CdGeO3 ilmenite (space group R-3) | DFT-r2SCAN | shear modulus 60.6 GPa | Young's modulus 163 GPa | Poisson ratio 0.35 | density 6.83 g/cm³ | hydrostatic bulk modulus 172 GPa | universal anisotropy index 1.5 [lab value: CdGeO3 (diopside type, C2/c): density 5.7 g/cm³ (direct density measurement)]
GePdTi (space group Pnma) | DFT-r2SCAN | shear modulus 75.5 GPa | Young's modulus 196 GPa | Poisson ratio 0.30 | density 8.12 g/cm³ | hydrostatic bulk modulus 164 GPa | universal anisotropy index 0.30
zirconium titanate (space group P1) | DFT-r2SCAN | shear modulus 79.7 GPa | Young's modulus 210 GPa | Poisson ratio 0.32 | density 5.12 g/cm³ | hydrostatic bulk modulus 186 GPa | universal anisotropy index 0.67 [lab value: ZrTiO4 (alloy, Pbcn): Young's modulus 161 GPa (impulse excitation on ceramics of several porosities); ZrTiO4 (columbite-type (alpha-PbO2), disordered cations, Pbcn): bulk modulus 144 GPa (ceramic, 300 K, high-pressure x-ray diffraction); ZrTiO4 (orthorhombic, Pbcn): density 5.15 g/cm³ (theoretical density from unit cell)]
barium selenate (space group I4_1/a) | DFT-r2SCAN | shear modulus 23.9 GPa | Young's modulus 64.0 GPa | Poisson ratio 0.34 | density 4.88 g/cm³ | hydrostatic bulk modulus 66.2 GPa | universal anisotropy index 1.4